DFT results

DFT (PBEsol) predicts that CaCN2 [R-3m] (at 5 GPa) has a lowest optical phonon frequency at Γ (imaginary shown as negative) of 271.9 1/cm.

DFT (PBEsol) predicts that cubic ordered Cd0.75Hg0.25Se [P-43m] has a bulk elastic modulus of 52 GPa.

PET-MAD-S 1.6 (machine-learned potential) gives Cu3AsS4 [I-42m] a shear modulus (VRH average) of 32.55 GPa, a polycrystalline Young's modulus (Hill) of 85.92 GPa, a stiffness matrix element C11 of 105.2 GPa, a stiffness matrix element C12 of 66.44 GPa, a stiffness matrix element C13 of 66.88 GPa and a stiffness matrix element C33 of 105.2 GPa. As measured, Cu3AsS4 (phase not stated) has a shear modulus of 47.5 GPa (298 K, ultrasound) and a Young's modulus of 132 GPa (298 K).

PBEsol on HSE06 bands+SOC gives rhombohedral ordered Sc0.5Al0.5N [R-3m] (-0.8% (0001) biaxial strain) an orientation-averaged electron mobility at 300 K of 527.0 cm²/(V s), an electron mobility (strain-plane average, 300 K) of 510.4 cm²/(V s), an electron drift mobility at 300 K, perpendicular to the strain plane of 560.4 cm²/(V s), a μh (300 K, directional average) of 325.4 cm²/(V s), a mean in-plane hole mobility at 300 K (plane of strain) of 174.8 cm²/(V s) and a hole mobility perpendicular to the strained plane at 300 K of 626.6 cm²/(V s).

DFT (r2SCAN) predicts that cubic lithium zinc phosphide (LiZnP) [F-43m] (pressure: 4 GPa) has a mean atomic volume of 14.7 Å^3/atom. In the lab, LiZnP (F-43m) at ambient pressure shows a volume of 16.08 Å³/atom (diffraction).

PBEsol on HSE06 bands+SOC predicts that 2H-SiC [P63mc] (-0.8% biaxial strain in the (11-20) plane) has an orientation-averaged electron mobility at 300 K of 1583 cm²/(V s), an electron mobility (strain-plane average, 300 K) of 1707 cm²/(V s), an electron drift mobility at 300 K, perpendicular to the strain plane of 1334 cm²/(V s), a μh (300 K, directional average) of 232.2 cm²/(V s), a mean in-plane hole mobility at 300 K (plane of strain) of 282.7 cm²/(V s) and a hole mobility perpendicular to the strained plane at 300 K of 131.1 cm²/(V s). Measurements on SiC (4H, P63mc) find a hole mobility of 115 cm²/(V s) (298 K, undoped). Measurements on unstrained SiC (phase not stated) find an electron mobility of 1000 cm²/(V s).

DFT (PBEsol) predicts that rock-salt HfC [Fm-3m] has a Poisson's ratio from the Hill-averaged bulk and shear moduli of 0.202, a polycrystalline P-wave velocity of 6.266 km s⁻¹, a vt (polycrystal) of 3.831 km s⁻¹ and a Debye temperature ΘD from the average sound velocity of 546.4 K. Experimentally, it has a Poisson's ratio of 0.18 (298 K) and a Debye temperature of 549 K (calorimetric, per gram-atom of alloy, low-temperature heat capacity).

DFT (PBE) gives tetragonal GaBP2 [P-4m2] an effective mass of electrons of 0.25 m_0.

rev-vdW-DF2 gives LaPb3Te4 [Pm-3m] (remark: doubtful) a mean density of states in a window of roughly ±0.4 eV centred on EF of 0.479 states/eV per atom and an energy relative to the composition-weighted average of LaTe and PbTe in their Fm-3m forms of 36.91 meV per atom.

HSEsol gives trigonal AlBPSb [P3m1] (at the lattice parameters of GaBPSb) a calculated energy gap of 1.26 eV.

DFT (PBEsol) predicts that rhombohedral ordered Ga0.5Al0.5N [R3m] has an effective mass of electrons of 0.22 m_0.

DFT (PBEsol) predicts that tetragonal RuCuNb2 [P4/mmm] has a density ρ of 9.611 g cm⁻³, a nearest-neighbor distance averaged over all atoms of 2.706 angstrom, a length of lattice vector a of 2.970 angstrom, a unit cell dimension c of 6.865 angstrom and an average distance from the Nb site to its 14 nearest neighbors of 2.889 angstrom.